DFT results

compound; space group; observed; functional; shear modulus [GPa]; modulus of elasticity in tension [GPa]
Mg2V2O7; C2/c; -; r2SCAN meta-GGA; 35; 88
Ge2 Hf2 Zr1; No. 127; -; r2SCAN meta-GGA; 89; 220
Sb1 Te5; No. 10; -; r2SCAN+rVV10; 9; 24
Co24 Fe7 Ge1; No. 221; -; r2SCAN meta-GGA; 69; 186
Ag1 As1 Ga2 Se2; No. 119; -; r2SCAN+rVV10; 23; 62
Ag3 P1 Te4; No. 31; -; r2SCAN+rVV10; 12; 33
Cl6 Cs2 Ge1; No. 225; -; r2SCAN+rVV10; 8; 21
Ba1 C2 N4 Zn1; No. 61; -; r2SCAN+rVV10; 21; 56
Cu3Au-type Mn3Sb; -; -; r2SCAN meta-GGA; 43; 106
C11b NbSi2; No. 139; NbSi2 (P6222): shear modulus = 153.2 GPa (single crystal, resonant ultrasound spectroscopy), Young's modulus = 362 GPa; r2SCAN meta-GGA; 140; 334
Ti(CO3)2; Pa-3; -; r2SCAN+rVV10; 14; 38
Al3 Ge1 Zr4; No. 25; -; r2SCAN meta-GGA; 61; 156
Au3 Ba2 Sr2; No. 199; -; r2SCAN meta-GGA; 9; 25
Rh2 Sb1 Sn1; No. 26; -; r2SCAN meta-GGA; 67; 174
Sc4FeAl3; Im-3m; -; r2SCAN meta-GGA; 55; 134
Au4 Cu3; No. 139; -; r2SCAN meta-GGA; 21; 61
alpha-Se4N4; -; -; r2SCAN+rVV10; 8; 20
V3Mn2Ru; P4/mmm; -; r2SCAN meta-GGA; 94; 222
La2 N6 Sr1 Ta2; No. 139; -; r2SCAN meta-GGA; 78; 199
Re4 Ti5 W1; No. 166; -; r2SCAN meta-GGA; 54; 151
Rh7 Ru5; No. 38; -; r2SCAN+rVV10; 140; 366
Be2 Se1 Te1; No. 122; -; r2SCAN meta-GGA; 49; 119
Ca1 Li1 N1 Sn1; No. 107; -; r2SCAN+rVV10; 45; 110
orthorhombic perovskite GdGaO3; -; -; r2SCAN meta-GGA; 91; 235